Computed values

Rb5CuO2Te [P4/mmm] by HISS -> volume 32.6 Å³ per atom
NbPtCu4 [F-43m, cubic], (110)-plane biaxial strain: -0.8% by MACE-MPA-0 (machine-learned potential) -> volume 12.9 Å³ per atom
Sc2GaCu3O6 [C2/m] by MS-B86bl -> energy of mixing from ScCuO2 and GaCuO2 in the R-3m structure 26.27 meV/atom
Al2NP [P3m1, trigonal] by rSCAN -> volume 15.0 Å³ per atom
anti-PbCl2-type Rb2Te by GGA-PBEsol -> theoretical band gap 1.74 eV [experimental value: Rb2Te (phase not stated): band gap 3.3 eV]
Fe2CoGe [P4/mmm, tetragonal], (100)-plane biaxial strain: +0.5% by HSE -> density of states within about 0.2 eV of the Fermi level 0.270 states/eV per atom, spin polarisation near the Fermi level -13.21 %, largest spin moment on one atom 3.220 μB, energy relative to the unstrained cell 0.309 meV/atom, mean in-plane stress, positive in tension 0.925 GPa
RbK3Br4F4 [Amm2, orthorhombic] by SevenNet-0 (machine-learned potential) -> formation energy -1.87 eV per atom
Zr4Hf4SiGe3 [I4mm, tetragonal] by PET-MAD-S 1.6 (machine-learned potential) -> shear modulus (Hill average) 43.43 GPa, Young's modulus (Hill average) 115.5 GPa, elastic constant C11 198.6 GPa, elastic constant C12 45.21 GPa, elastic constant C13 75.16 GPa, elastic constant C33 235.3 GPa
In2Al2N3Sb [Pm, monoclinic], (100)-plane biaxial strain: +1.5% by GGA-PBEsol -> lowest optical phonon at the zone centre (negative if imaginary) 65.30 cm⁻¹
ZrCoNiZn [F-43m, cubic], -0.5% axial strain in the [111] direction by GGA-PBEsol -> density of states within about 0.2 eV of the Fermi level 0.827 states/eV per atom, mean Fermi velocity 3.148 10⁵ m/s, energy relative to the unstrained cell 0.195 meV/atom, uniaxial stress, positive in tension -1.007 GPa
Au2In2Sb [P-3m1, trigonal], -4.5% [11-20] uniaxial strain, lateral dimensions fixed by HSE -> lowest optical phonon at the zone centre (negative if imaginary) 55.30 cm⁻¹
Cd3Zn3S2Se4 [P3m1, trigonal], -1.6% axial strain in the [1-100] direction by HSE -> volume 24.7 Å³ per atom
K2SeCl4 [I4/mmm] by LAK -> mean electron effective mass 0.74 electron masses
VAg [P4/nmm, tetragonal], at 16 GPa by r²SCAN+SOC -> density of states within about 0.2 eV of the Fermi level 0.882 states/eV per atom
K3InNb2O8 [P-3m1, trigonal] by SCAN+rVV10 -> formation energy -2.53 eV per atom
spinel Si3N4, (111)-plane biaxial strain: +1% by GGA-PBEsol -> volume 8.4 Å³ per atom [experimental value: unstrained Si3N4 (P63/m): volume 10.39 Å³/atom (200 K, diffraction)]